Simulation summary

Within DFT-PBEsol, rhombohedral Mg2Zn5S7 (R3m, #160) (on the lattice of Mg2Cd5S7) (remark: without LO-TO splitting) is found to have a top optical phonon of 333 cm⁻¹.
rhombohedral LiLaAg2 (R-3m, #166) was studied in PET-OMAD-S (machine-learned potential) (remark: without LO-TO splitting), where its top optical phonon equals 338 cm⁻¹.
cubic ordered Mg0.25Cd0.75O (P-43m, #215) (-0.75% uniaxial strain along [110]) was studied in DFT-r2SCAN (remark: without LO-TO splitting), where its top optical phonon equals 506 cm⁻¹.
orthorhombic Ga3AlNP3 (Pmm2, #25) was studied in DFT-HSE06 (remark: without LO-TO splitting), where its top optical phonon equals 518 cm⁻¹.
Within SevenNet-0 (machine-learned potential), trigonal SrMgAu2Ga2 (P-3m1, #164) (remark: without LO-TO splitting) is found to have a top optical phonon of 172 cm⁻¹.
cubic ScZn4Al (F-43m, #216) was studied in DFT-r2SCAN (remark: without LO-TO splitting), where its top optical phonon equals 283 cm⁻¹.
Within DFT-HSE06, trigonal VMoP2 (P-3m1, #164) (remark: without LO-TO splitting) is found to have a top optical phonon of 464 cm⁻¹.
Within DFT-PBEsol, tetragonal Ag2ZnGeTe4 (I-4, #82) (+3.6% shear strain between [100] and [001]) (remark: without LO-TO splitting) is found to have a top optical phonon of 214 cm⁻¹.
rhombohedral barium bismuthate (R-3, #148) (+1.6% uniaxial strain along [0001]) was studied in DFT-PBEsol (remark: without LO-TO splitting), where its top optical phonon equals 475 cm⁻¹. Measurements on unstrained BaBiO3 (monoclinic distorted perovskite, C2/m) find a highest zone-centre phonon of 570 cm⁻¹ (Raman scattering).
tetragonal YCu2Si2 (I4/mmm, #139) was studied in vdW-DF3-opt2 (remark: without LO-TO splitting), where its top optical phonon equals 453 cm⁻¹.
trigonal Ge2In2STe4 (P-3m1, #164) was studied in r²SCAN+rVV10 (remark: without LO-TO splitting), where its top optical phonon equals 199 cm⁻¹.
Within DFT-HSE06, chalcostibite CuSbS2 (Pnma) (-0.8% uniaxial strain along [010]) (remark: without LO-TO splitting) is found to have a top optical phonon of 351 cm⁻¹. In the lab, CuSbS2 (orthorhombic chalcostibite, Pnma) shows a highest zone-centre phonon of 332 cm⁻¹ (film, Raman spectroscopy).
trigonal ordered HgS0.875Se0.125 (P3m1, #156) was studied in DFT-PBEsol (remark: without LO-TO splitting), where its top optical phonon equals 282 cm⁻¹.
trigonal SrCoO6Br (P312, #149) (+1% uniaxial strain along [0001], other dimensions held) was studied in DFT-r2SCAN (remark: without LO-TO splitting), where its top optical phonon equals 706 cm⁻¹.
Within DFT-r2SCAN, tetragonal Mg2CoAg (P4/mmm, #123) (remark: doubtful: a missing or small moment may come from starting with too little spin, or none; without LO-TO splitting) is found to have a top optical phonon of 329 cm⁻¹.
LaYCN2O2 (P3m1) (at 5 GPa) was studied in DFT-PBEsol (remark: without LO-TO splitting), where its top optical phonon equals 2124 cm⁻¹.